DFT results

SnP2 (Pa-3); SG4 (remark: doubtful: it includes the strain energy of another functional's geometry); heat of formation: -0.05 eV per atom
ZrCu6Ga6 (Immm); HSE06 (remark: doubtful: it includes the strain energy of another functional's geometry); heat of formation: -0.29 eV per atom
PtPd3As (C2/m); PET-MAD-S 1.6 (machine-learned potential); heat of formation: -0.28 eV per atom
SrPtGa3 (Cmcm); r2SCAN; heat of formation: -0.76 eV per atom
chalcopyrite CdSnSb2; WC; heat of formation: 0.00 eV per atom
KAg3ZrSe2S2 (Cmm2); PBEsol; heat of formation: -0.76 eV per atom
Mg3Y4Bi (R-3m); HSE06 (remark: doubtful: it includes the strain energy of another functional's geometry); heat of formation: -0.32 eV per atom
Ag3AuSe2 (R32); r2SCAN (remark: doubtful: it includes the strain energy of another functional's geometry); heat of formation: -0.10 eV per atom [measured: Ag3AuSe2 (I4132): formation enthalpy = -77.17 kJ/mol (powder, 298.15 K, EMF of solid-state galvanic cells)]